Computed values

At the HSEsol level, AgGeSbSe$_3$ (Cc, no. 9) shows a volume per atom of 24.1 Å3/atom.
At the B3LYP level, Ag$_2$AlBO$_4$ (I-4, no. 82) shows a volume per atom of 11.2 Å3/atom.
According to r2SCAN, Pb$_4$Sn$_2$SbAsO$_{13}$ (C2, no. 5) has a volume per atom of 13.7 Å3/atom.
At the HSE06 level, ordered Mg$_{0.5}$Zn$_{0.5}$TiO$_3$ (R3, no. 146) shows a volume per atom of 10.2 Å3/atom.
According to r2SCANh, Rb$_5$SnP$_3$ (Pnma, no. 62) has a volume per atom of 36.6 Å3/atom.
At the r2SCAN level, calcium gallate (CaGa$_2$O$_4$) (Fd-3m, no. 227) shows a volume per atom of 11.7 Å3/atom. Experiment gives CaGa2O4 (P21/c) a volume of 13.29 Å³/atom (diffraction).
At the r2SCAN level, La$_3$YW$_4$B$_{16}$ (Pm, no. 6) shows a volume per atom of 11.3 Å3/atom.
According to r2SCAN+U, FePdO$_2$ (R-3m, no. 166) has a volume per atom of 11.7 Å3/atom.
According to r2SCAN+rVV10, Sr$_3$MoO$_5$ (P4/mmm, no. 123) has a volume per atom of 15.0 Å3/atom.
At the r2SCAN+U level, MgNiP2O7 (C2) shows a volume per atom of 10.8 Å3/atom.
At the r2SCAN level, HfRhCu2 (I4/mmm) shows a volume per atom of 14.2 Å3/atom.
At the r2SCAN+rVV10 level, ScTh$_4$O$_4$S$_5$ (I4/mmm, no. 139) shows a volume per atom of 18.3 Å3/atom.
At the r2SCAN level, calcium iron hydride (Ca$_2$FeH$_6$) (Fm-3m, no. 225) shows a volume per atom of 9.5 Å3/atom.
According to r2SCAN, LiSiS (P-3m1) has a volume per atom of 18.7 Å3/atom.
According to r2SCAN, MnP-type iridium monosilicide has a volume per atom of 14.1 Å3/atom. In experiments on it, the volume is 13.99 Å³/atom (diffraction).
At the r2SCAN level, SrAl$_2$C$_2$ (P-3m1, no. 164) shows a volume per atom of 14.1 Å3/atom.
At the r2SCAN level, LiCa$_5$BiS$_2$F$_{10}$ (I4mm, no. 107) shows a volume per atom of 15.2 Å3/atom.
According to r2SCAN, SrLu$_2$H$_4$O$_2$ (I4/mmm, no. 139) has a volume per atom of 13.3 Å3/atom.
At the HSE06 level, IrO2 (P42/mnm) shows a volume per atom of 10.6 Å3/atom. In the lab, it shows a volume of 10.68 Å³/atom (diffraction).
At the r2SCAN+rVV10 level, GeSiHI (P3m1) shows a volume per atom of 24.1 Å3/atom.
At the r2SCAN level, NdNiAl4Ge2 (R-3m) shows a volume per atom of 19.0 Å3/atom.
At the r2SCAN level, NiSb2 (Pnnm) shows a volume per atom of 21.1 Å3/atom. In experiments on it, the volume is 19.00 Å³/atom (diffraction).
According to r2SCAN, Cu$_7$S$_3$Cl$_4$ (P3m1, no. 156) has a volume per atom of 18.8 Å3/atom.
At the r2SCAN level, CsInP (C2/m, no. 12) shows a volume per atom of 31.5 Å3/atom.